DFT results

Q: What does RPBE give for Yb-211 (CuYb2BaO5)?
A: The length of lattice vector a is 12.273 Å, the unit-cell parameter b is 5.692 Å and the lattice constant c is 7.387 Å.
Measurements on it find a = 12.065, b = 5.615, c = 7.057 Å (diffraction, on the paper's own axes).